Calculated properties

| Compound | Space group | Case | Method | Remark | Result | measured |
|---|---|---|---|---|---|---|
| GaYN2 | I41/amd | - | LDA | doubtful: it includes the strain energy of another functional's geometry | formation energy from the elements -1.16 eV per atom | - |
| Ni2PdGeSi2 | P4mm | at a pressure of 4 GPa | r²SCAN | - | V/N 12.6 Å^3/atom | - |
| alpha-germanium nitride | - | +2.4% axial strain in the [0001] direction | GGA-PBEsol | doubtful | hole effective mass mh* harmonically averaged over directions 1.464 m0 | - |
| MnMgO2 | Cm | - | SCAN | not the ground state | magnetic moment 1.25 μ_B/atom | - |
| arsenic(III) sulfide | - | nanosheet, uniaxially strained in-plane by -1%, normal to a shortest lattice vector | GGA-PBEsol | without LO-TO splitting | highest optical phonon frequency at Γ 400 1/cm | - |
| SnGe3 | P63mc | biaxially strained by +0.5% in the (0001) plane | GGA-PBEsol | - | min. optical phonon freq. at Γ (imag. as negative) 37.80 1/cm | - |
| Al2Ti5C3 MAX phase | - | +1% axial strain in the [0001] direction | GGA-PBE | - | V/N 13.3 Å^3/atom | - |
| LuGa3 | Pm-3m | - | SCAN | - | formation energy from the elements -0.56 eV per atom | formation enthalpy = -209 kJ/mol (high-temperature direct synthesis calorimetry) |
| ZnCdCl4 | - | nanosheet, in-plane strain: +2.4%, biaxial | GGA-PBE | - | E_strain 5.429 meV atom⁻¹; mean normal membrane stress (tension positive) 1.031 N/m | - |
| potassium tetrabromoplatinate(II) | P4/mmm | biaxially strained by +2.4% in the (001) plane | GGA-PBE | - | min. optical phonon freq. at Γ (imag. as negative) 39.19 1/cm | - |
| VYMg2O6 | Cc | - | GGA-PBE | - | hole effective mass mh* harmonically averaged over directions 5.428 m0 | - |
| Nb2Si4C5 | R-3m | - | LDA | - | DOS within ~0.4 eV of EF 0.218 states/eV per atom | - |